Computed values

r²SCAN+rVV10 with HSE06 band edges run on Dy2O2Te(103)/Bi2O2Te(103) heterointerface (remark: 4f levels left out) finished: conduction offset (film less substrate) = 1.38 eV
r²SCAN run on Sr5Si2Sb (#140) finished: formation energy = -0.76 eV per atom
HSE06 run on 1T-hafnium diselenide (#164), Ta substituting for Hf finished: zero phonon line (hole capture at charge 0) = 0.77 eV, relaxation energy (hole capture at charge 0) = 0.27 eV, mean phonon energy (hole capture at charge 0) = 21 meV, lower bound on the Huang Rhys factor (hole capture at charge 0) = 12.9, classical barrier to nonradiative capture (hole capture at charge 0) = 0.23 eV, emission peak if radiative (hole capture at charge 0) = 0.50 eV
r²SCAN+U run on Na2Ni(SeO4)2·2H2O (#2), temp. 300 K finished: heat capacity weighted anharmonic linewidth percent of frequency = 3.7
r²SCAN+rVV10 run on Bi2O2Te(112) on tetragonal ZrO2(001) finished: interface dipole = -0.34 eV
r²SCAN+rVV10 run on SnP2Se6 (#146) finished: rms displacement along one axis at 298 K (Sn) = 0.113 Å, rms displacement along one axis at 298 K (P) = 0.104 Å, rms displacement along one axis at 298 K (Se) = 0.124 Å
r²SCAN+rVV10 run on La6CP2 (#14) finished: plasma frequency = 1.12 eV, rms Fermi velocity = 1.61 ×10⁵ m/s, resistivity times mean free path = 67.1 ×10⁻¹⁶ Ω m², lowest plasma frequency = 0.97 eV, highest plasma frequency = 1.24 eV, resistivity times mean free path along best axis = 53.8 ×10⁻¹⁶ Ω m²
r²SCAN+rVV10 run on CuS(0001) on Ni3Sn4(100) finished: shortest distance across = 2.13 Å
r²SCAN run on Sc2PtGa3 (#69) finished: field gradient Vzz (Pt) = 27.7 ×10²¹ V/m², field gradient's asymmetry (Pt) = 0.00
G0W0 from PBE run on zircon dysprosium vanadate, using the r²SCAN-relaxed structure (remark: 4f levels left out) finished: calculated least direct gap = 4.93 eV; vs experimental value: band gap = 3.65 eV (powder, diffuse reflectance)
DD-RSH-CAM run on PbSb2O6-type CaSb2O6 (P-31m), interstitial H (remark: further charges may be stable) finished: transition level below conduction band (0/-1) = 0.29 eV
r²SCAN run on Ti3Cu4Si4 (#71) finished: spin wave stiffness = 610 meV Å², exchange stiffness = 2.2 pJ/m
r²SCAN shifted to the HSE06 gap run on La2PdO2 (#139) finished: direct absorption at 589 nm = 25 per μm
r²SCAN+rVV10 run on AuSn2Te (#166), Au-197 Mossbauer data finished: quadrupole splitting (Au) = 0.21 mm/s, field gradient Vzz (Au) = 1.99 ×10²¹ V/m², field gradient's asymmetry (Au) = 0.00
r²SCAN run on La2RhAgAu (P21/m) finished: quadrupole coupling size (Au) = 284 MHz, highest NQR line (Au) = 151 MHz
r²SCAN run on Mg2CoPt9 (P4/mmm) finished: field gradient's asymmetry (Mg) = 0.00, quadrupole coupling size (Mg) = 0.200 MHz, highest NQR line (Mg) = 0.060 MHz
r²SCAN run on TbPtIn (#189) finished: field gradient Vzz (In) = 3.04 ×10²¹ V/m²
r²SCAN+rVV10 with HSE06 band edges run on 2D heterostructure BiOBr/Bi2Se3 finished: electron barrier from the lower sheet into the upper = 0.575 eV
r²SCAN run on NbPd2Au (Pmmn) finished: field gradient Vzz (Au) = 12.6 ×10²¹ V/m², field gradient's asymmetry (Au) = 0.61, quadrupole coupling size (Au) = 167 MHz, highest NQR line (Au) = 88.7 MHz
r²SCAN run on Pt3Au2 (#166) finished: field gradient Vzz (Au) = -2.49 ×10²¹ V/m², field gradient's asymmetry (Au) = 0.00, quadrupole coupling size (Au) = 32.9 MHz, highest NQR line (Au) = 16.4 MHz
r²SCAN shifted to the HSE06 gap run on CeAcPa2O8 (I-4m2) finished: refractive index at long wavelengths = 2.41, electronic permittivity = 5.84, refractive index at 589 nm = 1.72, birefringence at long wavelengths = 0.259, birefringence at 589 nm = 1.120, onset of direct absorption at 1 per μm = 1.80 eV
r²SCAN run on SrCaMnS3 (#62) finished: Neel temperature = 53 K
r²SCAN run on CeIrPtSi2 (#129) finished: field gradient Vzz (Ir) = -6.33 ×10²¹ V/m², field gradient's asymmetry (Ir) = 0.04, quadrupole coupling size (Ir) = 125 MHz, highest NQR line (Ir) = 62.4 MHz
r²SCAN run on FeAu2InO6 (#15), Au-197 Mossbauer data finished: quadrupole splitting (Au) = 1.17 mm/s, field gradient Vzz (Au) = 10.6 ×10²¹ V/m², field gradient's asymmetry (Au) = 0.52